How well do first-principles methods describe tetradymite-type Sb2Te2Se?

Highest zone-center phonon (calculated without LO-TO splitting): calculated: SevenNet-l3i5+D3(BJ) (machine-learned potential) 185.9 cm⁻¹; MACE-MPA-0+D3(BJ) (machine-learned potential) 179.6 cm⁻¹; rev-vdW-DF2 173 cm⁻¹; r2SCAN+D3(BJ) 185 cm⁻¹; PET-OMat-S+D3(BJ) (machine-learned potential) 180.4 cm⁻¹; PBEsol+D3(BJ)-ATM 181.4 cm⁻¹; vdW-DF-C09 183 cm⁻¹; PET-MAD-S 1.6+D3(BJ) (machine-learned potential) 184.4 cm⁻¹; DFT (LDA) 180.5 cm⁻¹; PET-OMAD-S+D3(BJ) (machine-learned potential) 175.7 cm⁻¹; rVV10 167.9 cm⁻¹; PBE+D4 180.7 cm⁻¹; vdW-DF3-opt2 174.2 cm⁻¹; r2SCAN+rVV10 183.7 cm⁻¹ | measured: 168 cm⁻¹ (rhombohedral tetradymite-type, 300 K, polarised micro-Raman)
Bulk modulus: calculated: r2SCAN+rVV10 31 GPa; r2SCAN+D4 28 GPa; DFT (LDA) 41.52 GPa; rVV10 34.62 GPa | measured: 44 GPa (powder, high-pressure X-ray diffraction)
Volume: calculated: HSE06+D3 29.56 Å³/atom; SCAN 31.52 Å³/atom; DFT (LDA) 29.23 Å³/atom; vdW-DF3-opt2 30.69 Å³/atom; optB86b-vdW 30.78 Å³/atom; optB88-vdW 31.67 Å³/atom; r2SCAN+rVV10 31.05 Å³/atom; PBE0 32.21 Å³/atom; sX-LDA 28.9 Å³/atom; DFT-PBE 32.97 Å³/atom; DFT-PBEsol 29.81 Å³/atom; DFT-r2SCAN 32.34 Å³/atom; PBE+D4 30.17 Å³/atom; r2SCAN+D4 31.3 Å³/atom | measured: 30.32 Å³/atom (302 K, diffraction)
Band gap: calculated: DFT-PBE 0.25 eV; DFT-r2SCAN 0.35 eV; SCAN+rVV10 0.00 eV; G0W0 from r2SCAN 0.38 eV; DFT (LDA) 0.00 eV; QSGW 0.44 eV; r2SCAN+rVV10, corrected for spin-orbit coupling 0.08 eV; GW (G0W0 from HSE06) 0.38 eV; DFT-HSE06 0.35 eV; PBE+D3 0.00 eV; PBE+D3(BJ) 0.00 eV; RPBE+D3(BJ) 0.00 eV; rVV10 0.00 eV; r2SCAN+D3(BJ) 0.15 eV | measured: 0.34 eV (296 K, optical transmission)
Lattice constant a: calculated: rev-vdW-DF2 4.229 Å; LAK 4.312 Å; SCAN 4.212 Å; DFT (LDA) 4.156 Å; BEEF-vdW 4.281 Å; MS2 4.194 Å; DFT-PBEsol 4.181 Å; r2SCANh 4.205 Å; rVV10 4.299 Å; PBE0 4.192 Å; vdW-DF-cx 4.2 Å; HSEsol 4.162 Å; DFT-r2SCAN 4.22 Å; vdW-DF3-opt2 4.226 Å | measured: 4.178 Å (rhombohedral tetradymite, 300 K, hexagonal setting, powder XRD)
Lattice constant c: calculated: PBE+D3 29.44 Å; r2SCANh 31.44 Å; DFT (LDA) 29.07 Å; LAK 32.01 Å; BEEF-vdW 31.86 Å; PBE0 31.75 Å; SCAN 30.78 Å; DFT-PBE 31.74 Å; DFT-PBEsol 29.54 Å; optB88-vdW 30.26 Å; AM05 30.19 Å; DFT-r2SCAN 31.35 Å; r2SCAN+D4 30.7 Å; MS2 30.05 Å | measured: 29.896 Å (rhombohedral tetradymite, 300 K, hexagonal setting, powder XRD); 29.937 Å (302 K, diffraction)